CoNiSi4 in R-3m was studied in GFN1-xTB (tight binding), where its volume equals 14.2 Å³/atom.

La1 Nb1 O8 Si2 in I4̄m2, no. 119 was studied in DFT (PBEsol), where its volume equals 11.8 Å³/atom.

Co3 Pd2 in R3̄m, no. 166 was studied in MACE-MPA-0 (machine-learned potential), where its shear modulus (Hill average) equals 87.99 GPa, its Young's modulus (Hill average) equals 227.2 GPa, its elastic constant C11 equals 310.1 GPa, its elastic constant C12 equals 126.7 GPa, its elastic constant C13 equals 98.04 GPa and its elastic constant C33 equals 365.1 GPa.

C2 Se2 Zn1 in Pc, no. 7 (ε_biax = -2.4% in the (010) plane) was studied in DFT (PBEsol), where its volume equals 14.6 Å³/atom.

MnCd3 in P4/mmm was studied in DFT (PBE), where its density of states within about 0.4 eV of the Fermi level equals 0.519 states/eV per atom and its largest spin moment on one atom equals 3.691 μB.

S8 Se2 Sn4 Ti1 in P3m1, no. 156 was studied in PET-MAD-S 1.6+D3(BJ) (machine-learned potential) (remark: without LO-TO splitting), where its top optical phonon equals 368 cm-1.

Within DFT (PBEsol), K4InTaCl12 in R-3m is found to have an energy of formation of -1.66 eV/atom.

As1 C1 Nb1 Ti1 in R3m, no. 160 was studied in PET-OMat-S (machine-learned potential) (remark: without LO-TO splitting), where its top optical phonon equals 585 cm-1.

Cd1 Hg1 Se1 Te1 in P3m1, no. 156 was studied in PET-OMat-S (machine-learned potential), where its shear modulus (Hill average) equals 13.86 GPa, its Young's modulus (Hill average) equals 36.97 GPa, its elastic constant C11 equals 57.21 GPa, its elastic constant C12 equals 30.90 GPa, its elastic constant C13 equals 23.41 GPa and its elastic constant C33 equals 63.55 GPa.

Within r2SCAN meta-GGA, Al3 As3 Ga1 In2 P3 in Cm, no. 8 is found to have a volume of 23.3 Å³/atom.

Within DFT (PBE), B1 In1 Li3 in Pm3̄m, no. 221 (cell parameters taken from Sc₃BIn) is found to have a density of states within about 0.2 eV of the Fermi level of 0.711 states/eV per atom.

Within SevenNet-l3i5 (machine-learned potential), Cu2 O4 Si1 in I4₁/amd, no. 141 (remark: without LO-TO splitting) is found to have a top optical phonon of 832 cm-1.

Experiment gives unstrained Ag2ZnSnS4 (pirquitasite, I-4) a density of 4.822 g/cm³ (X-ray density, natural mineral). Experiment gives unstrained Ag2ZnSnS4 (pirquitasite, stannite type, I-42m) a = 5.786, c = 10.829 Å. Ag2ZnSnS4 in I-42m (+2.4% biaxial strain in the (100) plane) was studied in DFT (PBEsol), where its lattice constant c equals 12.17 Å, its density equals 4.882 g/cm³, its mean distance to the nearest neighbour equals 2.401 Å, its shortest distance from Zn to its first shell of neighbours equals 2.349 Å, its longest distance from Zn to its first shell of neighbours equals 2.349 Å and its strain normal to the (100) plane equals -3.742 %.

An ultrathin sheet of S1 Se1 Ti1 was studied in DFT-LDA, where its density of states within about 0.2 eV of the Fermi level equals 0.259 states/eV per atom.

As measured, FePd (P4/mmm) has an ordered moment of 3.01 μB (for Fe, extrapolated from room temperature to 0 K, by neutron diffraction). Within DFT-LDA, FePd in Pm-3m (remark: not the ground state) is found to have a density of states within about 0.2 eV of the Fermi level of 1.492 states/eV per atom, a mean Fermi velocity of 2.686 10⁵ m/s, a spin polarisation near the Fermi level of -87.22 % and a largest spin moment on one atom of 2.935 μB.

thorium monosilicide (ThSi) in P6₃/mmc, no. 194 (-1.5% [0001] uniaxial strain) was studied in DFT (PBEsol), where its mean transverse strain equals 0.234 %.